Simulation summary

Formula  Symmetry  Case  Method  Remark  Result  measured
NbS2Cl2  C2/m  on the r2SCAN+rVV10 structure  G₀W₀@r²SCAN, plus r²SCAN's shift by spin-orbit coupling  -  calculated least direct gap 2.85 eV  -
A15 Cr3Ga  -  -  DFT-LDA  -  spin moment of Cr 0.00 μB  -
Fe2BP3O12  #176  -  DFT (PBE)  in its own antiferromagnetic order  net magnetic moment 0.0 μB per atom  -
cyclohexasulfur (sulfur)  -  -  r²SCANh  -  calculated least direct gap 3.15 eV  -
Eu3In2P4  #58  -  LAK  -  spin moment of Eu 6.86 μB  -
TlCr5Se8  #12  -  vdW-DF2  -  formation energy -0.6 eV per atom  -
scheelite-type barium tungstate  #88  -  r²SCAN, under hydrostatic pressure  -  bulk modulus 63 GPa  bulk modulus = 52 GPa (scheelite, 300 K, powder x-ray diffraction under pressure)
CdSb-type zinc monoantimonide  -  -  HSE06+D3  -  bulk modulus 63 GPa  bulk modulus = 54.75 GPa (single crystal, 300 K, Hill average of ultrasonic elastic constants)
cubic aluminum phosphide  -  -  HSEsol  -  formation energy -0.7 eV per atom  formation enthalpy = -39.8 kcal/mol, or -0.863 eV/atom (298 K)
type-II clathrate Na3Si17  -  -  PBE0  -  lattice constant a 14.679 Å  a = 14.712 Å (clathrate-II, 300 K, synchrotron powder XRD)
spinel Sn3N4  Fd-3m  -  hybrid DFT (HSE06)  -  volume 13 Å³ per atom  -
Heusler Ni2MnSn  Fm-3m  -  r²SCANh  -  net magnetic moment 1.2 μB per atom  saturation moment per atom = 1.012 μB (saturation magnetisation)
rubidium tetrachlorocuprate  #64  -  hybrid DFT (HSE06)  -  elastic constant C33 14.8 GPa; elastic constant C44 11.5 GPa; elastic constant C66 5.4 GPa  -
LuCo3B2  #191  -  DFT (r2SCAN)  -  longitudinal speed of sound 6.46 km/s  -
GaBr3  P21/c  -  DFT (PBEsol)  -  volume 34 Å³ per atom  volume = 32.76 Å³/atom (diffraction)
TaMn2 Laves phase  -  -  DFT (PBE)  -  formation energy -0.2 eV per atom  formation enthalpy = -43.51 kJ/mol (C14 Laves, MgZn2-type, high-temperature direct synthesis calorimetry)